With WC, we obtain for ordered In0.5Al0.5P (P-4m2) a hole effective mass m_h* harmonically averaged over directions of 0.247 m_0.
With rev-vdW-DF2, we obtain for hexagonal InGaO3 (P6_3/mmc) (+2% (0001) biaxial strain) a hole effective mass m_h* harmonically averaged over directions of 1.558 m_0.
Calculations on ZrOS (P3m1) with rev-vdW-DF2 yield a bulk modulus K of 63 GPa.
Calculations on TlAlPAs (Pmm2) with PET-OMat-S (machine-learned potential) yield a G_H of 29.47 GPa, an E_VRH of 75.41 GPa, a Poisson's ratio from the Hill-averaged bulk and shear moduli of 0.279, a longitudinal sound speed in the polycrystalline material of 4.206 km s⁻¹, a polycrystalline shear wave velocity of 2.327 km s⁻¹ and a Θ_D (elastic) of 261.5 K.
With PBE, we obtain for Ni3Sn2Bi2 (Cm) an average DOS within approximately ±0.2 eV of the Fermi level of 0.504 states/eV per atom.
With SCAN, we obtain for CsCu2I3 (Cmcm) a theoretical direct gap E_g,dir of 2.534 eV.
With r2SCAN, we obtain for Mo2RuCuAl8 (Pmm2) an enthalpy of formation of -0.2 eV/atom.
Calculations on HfZrMn2Si2 (P-62m) with SevenNet-l3i5 (machine-learned potential) yield a lowest zone-centre optic mode frequency (negative when imaginary) of -99.14 cm-1.
With MACE-MPA-0 (machine-learned potential), we obtain for Ga5NP4 (R3m) (remark: without LO-TO splitting) a top zone-centre optical mode of 528 cm-1.
Calculations on 21R-SiC (uniaxial strain ∥ [1-100]: -3%) with MACE-MPA-0 (machine-learned potential) yield a volume of 10 Å³ per atom. When unstrained SiC (P3m1) is measured, the volume is 10.33 Å³/atom (diffraction).
Calculations on a sheet of Hf3Se5Te (-1.6% uniaxial strain along a shortest lattice vector) with PET-OMAD-S (machine-learned potential) yield a strain-induced change in total energy of 1.765 meV per atom and an in-plane uniaxial stress (+ tensile, − compressive) of -0.897 N/m.
With r2SCAN, we obtain for K3NbO8 (I-42m) (+3.6% (100) biaxial strain) a volume of 16 Å³ per atom.
Calculations on In2GaP3 (Imm2) with PET-MAD-S 1.6 (machine-learned potential) yield an enthalpy of formation of -0.4 eV/atom.
With r2SCAN, we obtain for HfZrTi2Se8 (C222) (-2.25% (010) biaxial strain) a strain-induced change in total energy of 15.78 meV per atom and an average in-plane stress (tensile positive) of -4.461 GPa.
Calculations on MnB2 (P6/mmm) with PBE (remark: not the ground state) yield a volume of 8 Å³ per atom. Measurements on it find a volume of 7.92 Å³/atom (diffraction).
With r2SCAN, we obtain for B2 CoFe an average DOS within approximately ±0.2 eV of the Fermi level of 0.363 states/eV per atom, a mean magnitude of the group velocity on the Fermi surface of 5.714 10⁵ m/s, a spin polarization P close to the Fermi level of -23.80 % and a highest spin magnetic moment among all atomic sites of 3.045 Bohr magnetons. Experiment gives CoFe (Pm-3m) an ordered moment of 2.9 μB (for Fe).